Simulation summary

Crystal, Symmetry, Case, Functional, Remark, Result, lab value
monoclinic Ru₄CoIr₇, #5, -, HSE06, -, calculated band gap 0.00 eV, -
A15 V₃Pd, -, +1% uniaxial strain along [111], mBEEF, -, density of electronic states g(E) within roughly 0.2 eV on either side of the Fermi level 1.492 states/eV per atom, -
tetragonal CuIn₃Sb₂Se₂, #115, -, PET-OMAD-S (machine-learned potential), -, formation energy per atom -0.20 eV per atom, -
trirutile Ta₂VO₆, -, +1% biaxial strain in the (001) plane, r2SCANh, not the ground state, net magnetization 0.33 Bohr magnetons per atom, -
rhombohedral BeZn₄Se₂Te₃, #160, -, PBEsol, -, hole effective mass (harmonic mean over directions) 0.259 m₀, -
cubic CdCu₃O₄, #223, -, SevenNet-l3i5 (machine-learned potential), -, min. optical phonon freq. at Γ (imag. as negative) 111.2 cm^-1, -
monoclinic AlNbO4, C2/m, -, AM05, doubtful, CBM effective mass 1.28 m₀, -
beta-iron disilicide, -, -3% biaxial strain in the (100) plane, r2SCAN, -, volume per atom 11.7 Å^3/atom, unstrained FeSi2 (Cmce): volume 12.54 Å³/atom (diffraction)
cubic CoPt₇, #225, +2% biaxial strain in the (001) plane, HISS, doubtful, net magnetization 0.69 Bohr magnetons per atom, -
chalcopyrite silver aluminium sulfide, -, -, HSE06, -, volume per atom 21.3 Å^3/atom, volume 20.80 Å³/atom (diffraction)
monoclinic C₈H₄Cl₂N₂, #15, at 4 GPa, r2SCAN+D3(BJ), -, volume per atom 10.0 Å^3/atom, "C8H4Cl2N2 (C2/c) at ambient pressure: volume 12.25 Å³/atom (120 K, diffraction)"
orthorhombic Nb₁₆CuPt, #65, -, PET-OMat-S (machine-learned potential), -, volume per atom 17.9 Å^3/atom, -
cubic Ti₆In₂O, #225, -, r2SCAN, -, volume per atom 16.1 Å^3/atom, -
TiSe2, P63/mmc, -, r2SCAN+rVV10, -, density of electronic states g(E) within roughly 0.2 eV on either side of the Fermi level 0.267 states/eV per atom; total energy relative to the octahedrally coordinated 1T polytype 138.9 meV atom⁻¹, -
BeO, P42/mnm, +1% biaxial strain in the (100) plane, HSE06+BSE, -, extinction coefficient at 193 nm 0.000, -
monoclinic InGa₃N₃Sb, #8, on the lattice of InAl3N3Sb, HSE12s, -, density of electronic states g(E) within roughly 0.2 eV on either side of the Fermi level 0.168 states/eV per atom, -